Computed values

Compound & Space group & System & Theory & Computed E_g^dir [eV] & experiment \\
\hline
Ga₂Al₂B₃As₇ & I-4m2, tetragonal & [100] axis strained uniaxially by -1.2% & PBEsol & 0.478 & - \\
In2SeS & P-6m2 & +1.6% biaxial strain in the (0001) plane, other dimensions held & PBE+D3(BJ) & 0.303 & - \\
SiGe2N4 & P21/m & - & HSE06@PBE & 4.309 & - \\
zinc-blende HfC & F-43m & - & GW (G₀W₀@PBE) & 0.550 & - \\
HfZr₃O₈ & P-4m2, tetragonal & ε_biax = +1.6% in the (001) plane, all other strains zero & GW (G₀W₀@PBE) & 5.487 & - \\
Zn₃InAlO₆ & R3m, rhombohedral & at p = 2.5 GPa & PBEsol & 0.166 & - \\
SnPbSSe & - & 2D sheet & PBEsol & 0.840 & - \\
HfSeS & P-3m1 & +3% biaxial strain in the (0001) plane & PBEsol0 & 2.555 & - \\
Ga₆AsN₅ & P31m, trigonal & ε_biax = +2.4% in the (0001) plane, all other strains zero & HSE06@PBE & 1.764 & - \\
InScGaAlO₆ & R3, rhombohedral & +1.5% [0001] uniaxial strain, lateral dimensions fixed & AM05 & 2.965 & - \\
Pb₂SeTe & P3m1, trigonal & - & r2SCANh & 1.786 & PbSe0.5Te0.5 (alloy, Fm-3m): band gap = 0.3 eV (300 K, optical gap) \\
Bi₂Sb₂S₃Se₃ & R3m, rhombohedral & at p = 2 GPa & HSE03 & 0.435 & - \\
NaAg₃Li₄S₄ & P-43m, cubic & (001) plane strained biaxially by +1% & HSEsol & 1.969 & - \\
WMoTe4 & - & sheet & HSE03 & 1.384 & - \\
CsAgO & I4/mmm & at 6 GPa & HSE06@PBE & 2.597 & - \\
BaCd₂P₂ & P-3m1, trigonal & (11-20) plane strained biaxially by -0.5% & PBE & 0.770 & unstrained BaCd2P2 (P-3m1): band gap = 1.51 eV (extrapolated with Varshni's formula, for 0 K, by photoluminescence) \\
Pb₆SiO₈ & P6₃mc, hexagonal & - & HSE06 & 3.272 & - \\
ScAl5N6 & C2/m & +2% uniaxial strain along [010] & GW (G₀W₀@PBE) & 4.712 & - \\
SnGeS₄ & P-3m1, trigonal & at the lattice parameters of SnGeSe₄ & HSEsol & 1.125 & - \\
BaSrHf₂O₆ & P4/mmm, tetragonal & applied [001]–[110] shear of +4.5% & GLLB-SC & 6.590 & - \\
Zr₂GeSiO₈ & P3, trigonal & [11-20] axis strained uniaxially by +1.5% & PBE+SOC & 4.886 & - \\
tin monoxide (SnO) & - & 2D sheet, both in-plane lattice constants changed by +0.5% & HSE06 & 3.790 & - \\
Mg₅Cd₃S₈ & Cmm2, orthorhombic & - & PBE & 2.360 & - \\
Bi3SbTe6 & - & sheet & LDA & 1.101 & - \\
SnCdO₂ & P4mm, tetragonal & - & r2SCAN+D3(BJ) & 1.277 & - \\
GeSnS₃Se & P3m1, trigonal & at the lattice parameters of ZrSnS₃Se & HSE06 & 1.200 & - \\
SbSBr & Pnma & - & LDA & 1.671 & band gap = 2.22 eV \\
Mg₃ZnO₄ & Pm-3m, cubic & (001) plane strained biaxially by -0.8% & HSE06@PBE & 4.930 & - \\
anatase titanium dioxide & I4₁/amd, tetragonal & - & PBE0 & 4.570 & smallest direct gap = 3.5 eV (anatase) \\
3C-silicon carbide & F-43m, cubic & (110) plane strained biaxially by -3% & r²SCAN & 4.659 & unstrained SiC (3C, F-43m): smallest direct gap = 5.8 eV (X5v-X1c critical point transition, assigned with band calculation, reflectivity) \\
β-TaNO & P21/c & -0.8% biaxial strain in the (010) plane & LDA & 1.914 & unstrained TaNO (P21/c): smallest direct gap = 2.67 eV (powder, optical) \\
GeSi3O8 & P-4m2 & - & LAK & 5.300 & - \\